{"formula": "GaAlSb2", "sg": "P-4m2, tetragonal", "case": "+1% strain applied along the [110] axis", "xc": "DFT (LDA)", "volume per atom [A^3/atom]": 28.2}
{"formula": "Na2CO3", "sg": "P63/mmc", "xc": "PBE+D3(BJ)", "volume per atom [A^3/atom]": 12.2, "measured": "Na2CO3 (C2/m): volume 11.52 Å³/atom (diffraction)"}
{"formula": "MoPtSe2Te2", "case": "sheet, on the lattice of ZrPtSe2Te2", "xc": "DFT-PBEsol", "near-Fermi-level density of states (DOS, window half-width ≈ 0.2 eV) [states/eV per atom]": 0.585, "spin polarisation near the Fermi level [%]": -16.79, "max. atomic spin moment ms [μB]": 0.515}
{"formula": "WMo3O12", "sg": "Pm, monoclinic", "case": "biaxial ε∥ = +0.5%, (001) plane", "xc": "DFT (LDA)", "electron effective mass m* [m₀]": 0.98}
{"formula": "beta-trisilicon tetranitride", "case": "+2% strain applied along the [11-20] axis", "xc": "GFN1-xTB (tight binding)", "volume per atom [A^3/atom]": 11.4, "measured": "unstrained Si3N4 (P63/m): volume 10.39 Å³/atom (150 K, diffraction)"}
{"formula": "Al4HfZrC5", "sg": "R3m", "case": "+2% biaxial strain in the (0001) plane", "xc": "optB88-vdW", "calculated energy band gap [eV]": 0.00}
{"formula": "Ta2NbBiO10", "sg": "Pm, monoclinic", "xc": "DFT-r2SCAN", "formation energy per atom [eV atom⁻¹]": -2.40}
{"formula": "PtNiAl2", "sg": "Pmn2_1, orthorhombic", "case": "-3% strain applied along the [010] axis", "xc": "DFT-PBE", "longest Al bond length in the first coordination shell [Å]": 2.892, "average transverse strain [%]": 0.764}
{"formula": "NbBi2O6", "sg": "Pbca, orthorhombic", "case": "at 10 gigapascals", "xc": "DFT (LDA)", "near-Fermi-level density of states (DOS, window half-width ≈ 0.4 eV) [states/eV per atom]": 0.381}
{"formula": "chalcopyrite zinc germanium diarsenide", "sg": "I-42d, tetragonal", "xc": "DFT-PBEsol", "volume per atom [A^3/atom]": 22.4, "measured": "volume 22.40 Å³/atom (diffraction)"}
{"formula": "Pt2Cu3Al3", "sg": "P-6m2, hexagonal", "xc": "DFT-PBE", "theoretical density [g cm⁻³]": 9.086, "avg. NN distance rNN [Å]": 2.501, "lattice constant a [Å]": 4.231, "c-axis lattice parameter [Å]": 7.800, "mean Pt-site bond distance (CN = 11) [Å]": 2.650}
{"formula": "Mn2Fe2PtNi5", "sg": "P4mm", "case": "+1% uniaxial strain along [001]", "xc": "DFT-PBEsol", "magnetization M [μB per atom]": 1.59}